Simulation summary

AlAsSiSe in P3m1, No. 156 / rVV10 / Γ-point frequency of the computational cell's topmost phonon branch 476.2 cm^-1
SnSe2 in R3m, No. 160 / optPBE-vdW / theoretical band gap 0.00 eV [experimental value: SnSe2 (trigonal, P-3m1): band gap = 0.97 eV (indirect)]
K2Sn2TeSe5 in P1 / PBEsol (remark: doubtful: it relaxed to a cell whose proportions differ from the given one's by over 8%) / cell volume per atom 32.6 A^3/atom
CdAu2SiS3Te in Cm, No. 8 / PBEsol (remark: doubtful: it relaxed to a cell whose proportions differ from the given one's by over 8%) / heat of formation -0.25 eV atom⁻¹
SiP in R-3m, No. 166, at 4.5 GPa / rev-vdW-DF2 / theoretical band gap 0.00 eV [experimental value: SiP (Cmc21) at ambient pressure: band gap = 1.71 eV]
GaVF6 in R-3, No. 148, +2.25% biaxial strain in the (0001) plane, other dimensions held / PBEsol+U+SOC / magnetic moment 0.25 μB/atom
ScLaNa2Te4 in P2/m, No. 10 / PBEsol / hole effective mass m_h* harmonically averaged over directions 0.368 mₑ / polycrystalline shear modulus in the Voigt-Reuss-Hill approximation 17.96 GPa / modulus of elasticity (Hill average) 45.30 GPa / Γ-point frequency of the computational cell's topmost phonon branch 209.8 cm^-1 / Poisson's ratio (Hill) 0.261 / polycrystalline longitudinal sound velocity 3.342 km s⁻¹
Ni2Nb in Immm, No. 71, +3.6% biaxial strain in the (001) plane / r²SCAN / minimum optical phonon frequency ω_min at the Γ point (imaginary modes negative) 151.8 cm^-1